Simulation summary

- ZrSSe, sheet: RPBE computed E_g 0.7 eV
- Fe2Ni4GeSi (P4/mmm), +2% biaxial strain in the (001) plane: r²SCAN net spin moment 0.9 μB/atom
- AlNiCo (I4mm, No. 107): PBEsol enthalpy of formation -0.3 eV per atom
- TaSi3C4 (Pm), at 3 GPa: GFN1-xTB (tight binding) atomic volume 12 Å³/atom
- Fe2IrPd3Ni2 (Pmmm): LDA spin polarisation near the Fermi level -27.18 %, highest spin moment of any atom 2.841 μ_B
- Sn2CGe (P-4m2, No. 115): PBE electronic DOS in a window of about ±0.2 eV centered on the Fermi energy 0.188 states/eV per atom, Fermi velocity averaged over the Fermi surface 3.724 10⁵ m/s, polycrystalline shear modulus in the Voigt-Reuss-Hill approximation 36.61 GPa, aggregate Young's modulus Y (VRH) 93.25 GPa, elastic stiffness coefficient c11 112.3 GPa, elastic stiffness coefficient c12 44.64 GPa
- Mn2CaAs2 (P-3m1, No. 164), +2% biaxial (0001) strain at constant perpendicular cell length: PBEsol net spin moment 0.0 μB/atom
- AgPd3 (I4/mmm, No. 139): MACE-MPA-0 (machine-learned potential) (remark: without LO-TO splitting) ω_max(Γ) 180 cm^-1
- brookite TiO2 (Pbca, No. 61), +3% biaxial strain parallel to (100): PBE energy difference ΔE with respect to the unstrained lattice 15.54 meV per atom, mean in-plane stress (negative in compression) 7.146 GPa
- chalcopyrite CuGaTe2 (I-42d): PBE atomic volume 28 Å³/atom
- Se3Cl2 (P21/c, No. 14), under uniaxial strain of +2.4% in the [100] direction, other dimensions fixed: SCAN computed E_g 1.9 eV
- rock-salt BaO: LDA (remark: without LO-TO splitting) ω_max(Γ) 125 cm^-1; vs expt.: highest zone-centre phonon 146 cm⁻¹ (infrared TO mode)
- SnSi2Ge3 (Imm2): PBE (remark: without LO-TO splitting) ω_max(Γ) 385 cm^-1
- InB2Sb3 (Fmm2, No. 42): rVV10 electronic DOS in a window of about ±0.2 eV centered on the Fermi energy 0.205 states/eV per atom
- 15R-ZnS, under +3.38% shear between [1-100] and [0001]: BLYP electron effective mass 0.16 m_e; vs expt.: unstrained ZnS (phase not stated): electron mass 0.28 m_e (at Γ)
- PbGe2SiO8 (C2, No. 5): HSE06@PBE computed E_g 3.2 eV